Computed values

With r2SCAN+D3(BJ), we obtain for trigonal InGaPAs [P3m1, trigonal] (at a pressure of 3 GPa) a theoretical bandgap of 0.5 eV.
With HSE06@PBE, we obtain for rhombohedral HfSiC₂ [R3m, rhombohedral] a theoretical bandgap of 2.1 eV.
With HSE06@PBE, we obtain for Ru2GeSi [P21] (remark: doubtful: the step to a band edge, which was taken from another method's bands, may not hold here) a theoretical bandgap of 0.2 eV. When RuSi0.5Ge0.5 (alloy, P213) is measured, the band gap is 0.2 eV (electrical transport).
Calculations on monoclinic Ge₃Si₃N₈ [Pm, monoclinic] (at a pressure of 4 GPa) with PBE0 yield a theoretical bandgap of 5.8 eV.